- SnCd<sub>3</sub>Se<sub>2</sub>Te<sub>2</sub> (#99), at the lattice parameters of Pb<sub>3</sub>SnSe<sub>2</sub>Te<sub>2</sub>: r2SCAN (remark: doubtful: a control may not isolate what it is meant to, or may not be quite as described) calculated energy band gap 0.00 eV
- Mg<sub>2</sub>NiCu intermetallic (#225): AM05 calculated energy band gap 0.00 eV
- Fe3Ge (Pm-3m), +1% uniaxial strain along [001]: r2SCAN calculated energy band gap 0.00 eV
- Mn<sub>2</sub>NiZnC (manganese nickel zinc carbide) (#123): PBEsol bulk elastic modulus 210 GPa
- Sn<sub>2</sub>WMoS<sub>8</sub> (tin tungsten molybdenum sulfide) (#156): r2SCAN+D3(BJ) formation energy per atom -0.53 eV atom⁻¹
- Mg<sub>2</sub>ZnS<sub>2</sub>Se (#5): r2SCAN m<sub>e</sub>* 0.38 m_e
- Mg<sub>2</sub>AgAlTe<sub>4</sub> (magnesium silver aluminum telluride) (#121), biaxial ε<sub>∥</sub> = -0.5%, (100) plane: HSE06 m<sub>e</sub>* 0.17 m_e
- Ag2ZnSiS4 (I-4): PBEsol harmonic average of the effective mass of holes over crystal directions 0.916 m_e
- NiPbH<sub>6</sub> (nickel lead hydride) (#166): HSE06 calculated energy band gap 3.14 eV
- MnCuZn6 (P4/mmm), +2% biaxial strain in the (001) plane: PET-OMat-S (machine-learned potential) mean atomic volume 14.1 Å3/atom
- dizirconium silicide (#140), uniaxial strain ε = -0.75% along [001]: MACE-MPA-0 (machine-learned potential) mean atomic volume 19.3 Å3/atom; vs experimental value: unstrained Zr2Si (I4/mcm): volume 19.39 Å³/atom (diffraction)
- HfPtSi (P-62m), on the lattice of TiPtSi: r2SCAN elastic constant C<sub>44</sub> 151.2 GPa, ν<sub>VRH</sub> 0.309, longitudinal wave velocity of the polycrystalline aggregate 5.506 km/s, transverse wave speed c<sub>T</sub> in a polycrystalline solid 2.897 km/s, elastic Debye temperature θ<sub>D</sub> 392.5 K
- SnPtO<sub>4</sub> (tin platinum oxide) (#65): PBEsol formation energy per atom -1.12 eV atom⁻¹
- HfZrCoSi<sub>2</sub> (hafnium zirconium cobalt silicide) (#119): HSE06 average DOS within approximately ±0.2 eV of the Fermi level 0.421 states/eV per atom, spin polarisation in the vicinity of the Fermi level 40.13 %, maximum atom-resolved spin moment 1.807 μB
- TiAu<sub>4</sub> intermetallic (#87), +2% biaxial (001) strain at constant perpendicular cell length: EAM (force field) ΔE vs. the undeformed cell 12.40 meV per atom, mean biaxial stress (tension positive) 5.405 GPa
- Na2PdNiH6 (P-3m1): PBEsol formation energy per atom -0.22 eV atom⁻¹
- Ca<sub>2</sub>Ag<sub>2</sub>AlSn<sub>3</sub> intermetallic (#8), at 0.5 gigapascals: PBEsol average DOS within approximately ±0.2 eV of the Fermi level 0.393 states/eV per atom, Voigt–Reuss–Hill shear modulus 22.10 GPa, modulus of elasticity (Hill average) 59.13 GPa, ν<sub>VRH</sub> 0.338, longitudinal wave velocity of the polycrystalline aggregate 3.829 km/s, transverse wave speed c<sub>T</sub> in a polycrystalline solid 1.894 km/s
- Si<sub>2</sub>H<sub>2</sub>Cl<sub>4</sub> (#14), at the lattice parameters of Ge<sub>2</sub>H<sub>2</sub>Cl<sub>4</sub>: LDA calculated minimum direct energy gap 4.138 eV
- Pd<sub>4</sub>Ag<sub>2</sub>ZnGa intermetallic (#123): PET-MAD-S 1.6 (machine-learned potential) formation energy per atom -0.43 eV atom⁻¹
- Ta<sub>3</sub>Cu<sub>5</sub> intermetallic (#123), biaxial ε<sub>∥</sub> = +0.8%, (001) plane: PBEsol mean atomic volume 13.8 Å3/atom
- V<sub>2</sub>Mo<sub>2</sub>STe<sub>7</sub> (#156), uniaxial strain ε = -0.5% along [0001]: r2SCAN+D3(BJ) average DOS within approximately ±0.4 eV of the Fermi level 0.308 states/eV per atom, spin polarisation in the vicinity of the Fermi level 20.52 %, maximum atom-resolved spin moment 1.205 μB
- TaW<sub>2</sub>Ru intermetallic (#225): PBEsol mean atomic volume 15.6 Å3/atom
- Hg<sub>2</sub>Y<sub>3</sub> intermetallic (#123), at 6 gigapascals: PBEsol average DOS within approximately ±0.2 eV of the Fermi level 1.251 states/eV per atom
- Ba<sub>2</sub>RuFeO<sub>6</sub> (barium ruthenium iron oxide) (#225): PBEsol (remark: doubtful) mean atomic volume 12.6 Å3/atom